- CsNa2Bi in Pmmn, -1% uniaxial strain along [010]: DFT-PBEsol (remark: without LO-TO splitting) highest Γ-point phonon frequency 178 cm⁻¹
- Al2AsB3N4 in Imm2, No. 44: PET-OMAD-S (machine-learned potential) wavenumber of the lowest-lying optical phonon at the Brillouin zone centre (negative if imaginary) 161.8 cm⁻¹
- cinnabar (HgS) in P3221, No. 154, +2.25% shear strain between [0001] and [1-100]: SevenNet-l3i5+D3(BJ) (machine-learned potential) (remark: without LO-TO splitting) highest Γ-point phonon frequency 329 cm⁻¹; vs experiment: unstrained HgS (P3121): highest zone-centre phonon = 342 cm⁻¹ (Raman and infrared spectroscopy)
- Mg3Rh4Ti in P4/mmm, No. 123: DFT (LDA) DOS within ~0.2 eV of E_F 0.374 states/eV per atom
- AsGa2Sb in P3m1, No. 156, -1.2% uniaxial strain along [11-20]: DFT-PBEsol cell volume per atom 25.4 A^3/atom
- Sc2InN in P63/mmc: DFT-r2SCAN ρ 5.298 g/cm^3, average distance from each atom to its closest neighbor 2.461 Å, a-axis lattice constant 3.269 Å, lattice parameter c 14.82 Å, average of the 3 shortest interatomic distances from the Sc site 2.237 Å
- AsCuGeS in R3m, No. 160: DFT-PBEsol cell volume per atom 19.7 A^3/atom
- AsLaZn in Cmcm, No. 63: DFT-HSE06 DOS within ~0.4 eV of E_F 0.267 states/eV per atom